First-principles data

1. WNiCuAl (P4mm): EAM (force field) (remark: doubtful: it relaxed to a cell whose proportions differ from the given one's by over 8%) minimum optical phonon frequency ω_min at the Γ point (imaginary modes negative) 151.5 1/cm
2. rock-salt sodium fluoride: GGA-PBEsol ν_VRH 0.234, polycrystalline longitudinal sound velocity 5.710 km s⁻¹, shear sound speed (polycrystalline) 3.365 km s⁻¹, Debye temperature derived from elastic moduli 477.9 K; vs experiment: Poisson's ratio 0.24, longitudinal speed of sound 5.666 km/s (isotropic speed), transverse speed of sound 3.34 km/s (rock salt, polycrystal), Debye temperature 492 K (NaCl structure, from elastic constants, near 0 K)
3. HfSiC2 (P3m1): optB86b-vdW enthalpy of formation -0.14 eV/atom
4. AlGaN2 (P4/mmm): GGA-PBE calculated minimum direct band gap 2.284 eV
5. TaMo3Te8 (P-6m2): SCAN (remark: doubtful) D(E) averaged from about 0.4 eV below to about 0.4 eV above E_F 0.253 states/eV per atom
6. WHfS3Se (P3m1), cell parameters taken from WTiS3Se: r2SCAN+rVV10 D(E) averaged from about 0.2 eV below to about 0.2 eV above E_F 0.213 states/eV per atom
7. NbMoN2 (P-3m1), -3% uniaxial strain along [0001]: GGA-PBE ⟨ε_⊥⟩ 0.808 %
8. orthorhombic tridymite (silica) (C2221), under uniaxial strain of +4.5% in the [010] direction: GGA-PBEsol calculated band gap E_g 5.52 eV; vs experiment: unstrained SiO2 (amorphous, fused silica): band gap 8.9 eV
9. WMo3Se8 (Pmm2): GFN1-xTB (tight binding) (remark: doubtful: it relaxed to a cell whose proportions differ from the given one's by over 8%) average volume per atom 19.7 A^3/atom
10. Th2BiN2 (I4/mmm), pressurized to 4 GPa: r²SCAN (remark: without LO-TO splitting) highest optical phonon frequency at Γ 566 1/cm
11. Pb4SSe2Te (Pm): optB88-vdW enthalpy of formation -0.58 eV/atom
12. NaPF6 (Fm-3m): GW (G0W0@PBE) calculated band gap E_g 12.35 eV